{"compound": "rhombohedral LaGaO3", "space_group": "R-3c", "system": "[0001] axis strained uniaxially by +1.5%", "method": "r2SCAN+D4", "remark": "doubtful", "m_h* (harmonic average over directions) [mₑ]": 1.640}
{"compound": "Re2MoO9", "space_group": "P4/mmm", "method": "CHGNet 0.3.0 (machine-learned potential)", "V/N [Å³ per atom]": 13.8}
{"compound": "CaNiCl5", "space_group": "C2/c", "method": "DFT-PBEsol", "formation energy [eV atom⁻¹]": -1.29}
{"compound": "HgBa2CuO4", "space_group": "P4/mmm", "method": "DFT-PBEsol", "lattice constant a [Å]": 3.875, "lattice parameter c [Å]": 9.577, "density ρ [g/cm^3]": 6.960, "mean NN distance [Å]": 2.146, "observed": "a = 3.87, c = 9.51 Å (tetragonal Hg-1201)"}
{"compound": "B32 NaTl", "method": "DFT (LDA)", "V/N [Å³ per atom]": 24.5, "observed": "volume 26.19 Å³/atom (diffraction)"}
{"compound": "Al2NP", "space_group": "P-6m2", "method": "r2SCAN+D3(BJ)", "m_h* (harmonic average over directions) [mₑ]": 1.201}
{"compound": "BaPbZr2O6", "space_group": "Amm2", "method": "DFT-PBE", "CBM effective mass [mₑ]": 0.67}
{"compound": "CaCdZn10", "space_group": "P6/mmm", "system": "[11-20] axis strained uniaxially by +1.2%", "method": "MACE-MPA-0 (machine-learned potential)", "E_strain [meV/atom]": 0.335, "uniaxial normal stress (compression negative) [GPa]": 0.495}